DFT results

compound	space group	functional	remark	result	experiment
Al2In6STe7	No. 38	DFT-PBE	-	ρ_calc 5.484 g/cm³; avg. NN distance r_NN 2.853 Å; unit cell dimension a 6.915 Å; lattice parameter b 12.07 Å; unit-cell edge length c 12.11 Å; average distance d_avg from Al to the 4 nearest atoms 2.670 Å	-
orthorhombic calcium hafnium oxide	No. 62	DFT (LDA)	-	ρ_calc 7.279 g/cm³; avg. NN distance r_NN 2.103 Å; unit cell dimension a 5.662 Å; lattice parameter b 7.849 Å; unit-cell edge length c 5.473 Å; average distance d_avg from Hf to the 6 nearest atoms 2.058 Å	a = 5.733, b = 7.98, c = 5.57 Å (powder, X-ray diffraction, on the paper's own axes)
Hf4TaNb3Re4	P2/m	DFT-PBEsol	-	ρ_calc 14.74 g/cm³; avg. NN distance r_NN 2.800 Å; unit cell dimension a 5.445 Å; lattice parameter b 5.291 Å; unit-cell edge length c 7.504 Å; conventional unit-cell parameter β 90.08 °	-
CdTe3Zn2	No. 156	DFT-PBE	-	ρ_calc 5.467 g/cm³; avg. NN distance r_NN 2.704 Å; unit cell dimension a 4.466 Å; unit-cell edge length c 11.01 Å; average distance d_avg from Te to the 4 nearest atoms 2.743 Å	-
ordered Ga0.5Al0.5N	No. 31	DFT-PBE	-	ρ_calc 4.627 g/cm³; avg. NN distance r_NN 1.915 Å; unit cell dimension a 3.172 Å; lattice parameter b 5.495 Å; unit-cell edge length c 5.136 Å; average distance d_avg from Ga to the 4 nearest atoms 1.965 Å	-
GeIn2Sc2Se8Sn	No. 21	DFT-PBEsol	-	ρ_calc 5.574 g/cm³; avg. NN distance r_NN 2.716 Å; unit cell dimension a 7.848 Å; lattice parameter b 11.06 Å; unit-cell edge length c 7.842 Å; average distance d_avg from Ge to the 6 nearest atoms 2.716 Å	-
Ag4Ba2HfO8Zr	No. 2	DFT-PBEsol	-	ρ_calc 6.468 g/cm³; avg. NN distance r_NN 2.102 Å; unit cell dimension a 6.476 Å; lattice parameter b 6.835 Å; unit-cell edge length c 7.534 Å; average distance d_avg from Hf to the 6 nearest atoms 2.109 Å	-
Li3Mg5	No. 229	DFT-PBEsol	-	ρ_calc 1.434 g/cm³; avg. NN distance r_NN 2.991 Å; unit cell dimension a 6.908 Å; average distance d_avg from Li to the 8 nearest atoms 2.991 Å; average distance d_avg from Mg to the 8 nearest atoms 2.991 Å	-
C3Ge2Si4Sn3	No. 8	DFT-PBE	-	ρ_calc 4.825 g/cm³; avg. NN distance r_NN 2.062 Å; unit cell dimension a 14.14 Å; lattice parameter b 3.651 Å; unit-cell edge length c 9.078 Å; conventional unit-cell parameter β 107.4 °	-
Ag4Br3Cl	Pm-3m	DFT-PBE	-	ρ_calc 6.059 g/cm³; avg. NN distance r_NN 2.893 Å; unit cell dimension a 5.785 Å; average distance d_avg from Cl to the 6 nearest atoms 2.893 Å; average distance d_avg from Br to the 6 nearest atoms 2.893 Å	-
L12 Ag3Au	No. 221	DFT-PBEsol	-	ρ_calc 12.95 g/cm³; avg. NN distance r_NN 2.868 Å; unit cell dimension a 4.056 Å; average distance d_avg from Ag to the 12 nearest atoms 2.868 Å; average distance d_avg from Au to the 12 nearest atoms 2.868 Å	-
ordered Zn0.5Cd0.5Se	No. 115	PBE+D3(BJ)	-	ρ_calc 6.048 g/cm³; avg. NN distance r_NN 2.636 Å; average distance d_avg from Zn to the 4 nearest atoms 2.636 Å; average distance d_avg from Cd to the 4 nearest atoms 2.636 Å	-
Sn2PbHgSeTe3	Amm2	DFT-PBEsol	-	ρ_calc 7.590 g/cm³; avg. NN distance r_NN 2.882 Å; unit cell dimension a 4.470 Å; lattice parameter b 11.96 Å; unit-cell edge length c 9.061 Å; average distance d_avg from Pb to the 2 nearest atoms 2.917 Å	-
SiC (carborundum)	No. 45	DFT-r2SCAN	-	ρ_calc 3.309 g/cm³; avg. NN distance r_NN 1.758 Å; unit cell dimension a 5.402 Å; lattice parameter b 5.520 Å; unit-cell edge length c 5.398 Å; average distance d_avg from Si to the 4 nearest atoms 2.027 Å	SiC (6H, P63mc): density = 3.21 g/cm³
H4MnO2BrCl	Cm	DFT-r2SCAN	not the ground state	ρ_calc 2.762 g/cm³; avg. NN distance r_NN 1.397 Å; unit cell dimension a 7.544 Å; lattice parameter b 8.778 Å; unit-cell edge length c 3.792 Å; conventional unit-cell parameter β 98.87 °	-
O8ScTa2Y	No. 3	DFT (LDA)	-	ρ_calc 7.443 g/cm³; avg. NN distance r_NN 1.953 Å; unit cell dimension a 4.964 Å; lattice parameter b 5.482 Å; unit-cell edge length c 5.129 Å; conventional unit-cell parameter β 94.49 °	-
BaHfO6SrTi	No. 47	DFT-PBE	-	ρ_calc 6.714 g/cm³; avg. NN distance r_NN 2.179 Å; unit cell dimension a 4.094 Å; lattice parameter b 5.749 Å; unit-cell edge length c 5.751 Å; average distance d_avg from Ti to the 5 nearest atoms 1.994 Å	-
ordered PbSi1.5Ge2.5	No. 8	DFT-PBE	-	ρ_calc 5.524 g/cm³; avg. NN distance r_NN 2.494 Å; unit cell dimension a 13.82 Å; lattice parameter b 4.143 Å; unit-cell edge length c 10.32 Å; conventional unit-cell parameter β 118.7 °	-
Al3Lu	No. 194	DFT-r2SCAN	-	ρ_calc 5.782 g/cm³; avg. NN distance r_NN 2.812 Å; unit cell dimension a 6.108 Å; unit-cell edge length c 4.549 Å; average distance d_avg from Lu to the 12 nearest atoms 3.023 Å	-
ordered Sr0.25Ca0.75	No. 221	DFT-PBE	-	ρ_calc 1.911 g/cm³; avg. NN distance r_NN 3.997 Å; average distance d_avg from Sr to the 12 nearest atoms 3.997 Å; average distance d_avg from Ca to the 12 nearest atoms 3.997 Å	-
alpha-quartz-type gallium(III) arsenate	No. 152	DFT-r2SCAN	-	ρ_calc 4.199 g/cm³; unit cell dimension a 4.999 Å; unit-cell edge length c 11.44 Å	density = 4.2 g/cm³ (hexagonal), a = 4.986, c = 11.375 Å (173 K, diffraction)
NaLiSe	F-43m	DFT-PBE	-	ρ_calc 2.645 g/cm³; avg. NN distance r_NN 2.811 Å; average distance d_avg from Li to the 4 nearest atoms 2.811 Å; average distance d_avg from Na to the 4 nearest atoms 2.811 Å	-
C3Ge5	No. 215	DFT-PBE	-	ρ_calc 5.575 g/cm³; avg. NN distance r_NN 2.107 Å; unit cell dimension a 4.917 Å; average distance d_avg from C to the 4 nearest atoms 2.080 Å	-
HfS4W	No. 74	DFT-PBEsol	-	ρ_calc 7.080 g/cm³; avg. NN distance r_NN 2.437 Å; unit cell dimension a 6.591 Å; lattice parameter b 7.200 Å; unit-cell edge length c 9.700 Å; average distance d_avg from Hf to the 6 nearest atoms 2.512 Å	-
SrPbHfRuO6	Pmmm	DFT-PBE	-	ρ_calc 8.327 g/cm³; avg. NN distance r_NN 2.175 Å; unit cell dimension a 4.066 Å; lattice parameter b 5.699 Å; unit-cell edge length c 5.769 Å; average distance d_avg from Sr to the 12 nearest atoms 2.860 Å	-
Mg3Cd3SeTe5	Cm	DFT-PBEsol	-	ρ_calc 4.779 g/cm³; avg. NN distance r_NN 2.733 Å; unit cell dimension a 23.46 Å; lattice parameter b 4.528 Å; unit-cell edge length c 7.373 Å; conventional unit-cell parameter β 90.06 °	-
Al5InO12W	No. 1	DFT-PBE	-	ρ_calc 5.493 g/cm³; avg. NN distance r_NN 1.895 Å; unit cell dimension a 5.658 Å; lattice parameter b 5.793 Å; unit-cell edge length c 6.050 Å; average distance d_avg from In to the 6 nearest atoms 2.185 Å	-
Ga4SbAs3	P-43m	DFT-PBE	-	ρ_calc 5.137 g/cm³; avg. NN distance r_NN 2.529 Å; unit cell dimension a 5.869 Å; average distance d_avg from Sb to the 4 nearest atoms 2.624 Å; average distance d_avg from As to the 4 nearest atoms 2.515 Å	-
Co4Cu5Ni2Pt	No. 25	DFT-PBE	-	ρ_calc 10.11 g/cm³; avg. NN distance r_NN 2.503 Å; unit cell dimension a 2.557 Å; lattice parameter b 4.190 Å; unit-cell edge length c 13.28 Å; average distance d_avg from Ni to the 12 nearest atoms 2.560 Å	-
AgBiBr5Cs2I	No. 107	DFT-PBEsol	-	ρ_calc 5.081 g/cm³; avg. NN distance r_NN 3.021 Å; unit cell dimension a 7.939 Å; unit-cell edge length c 11.50 Å; average distance d_avg from Br to the 2 nearest atoms 2.806 Å; average distance d_avg from I to the 2 nearest atoms 2.953 Å	-
Li2CO3	C2/m	DFT-PBE	-	ρ_calc 2.168 g/cm³; avg. NN distance r_NN 1.556 Å; unit cell dimension a 8.696 Å; lattice parameter b 4.894 Å; unit-cell edge length c 5.429 Å; conventional unit-cell parameter β 101.6 °	Li2CO3 (monoclinic, C2/c): density = 2.11 g/cm³
C3GeSn4	No. 215	DFT-PBE	-	ρ_calc 6.269 g/cm³; avg. NN distance r_NN 2.300 Å; unit cell dimension a 5.367 Å; average distance d_avg from C to the 4 nearest atoms 2.271 Å; average distance d_avg from Ge to the 4 nearest atoms 2.502 Å	-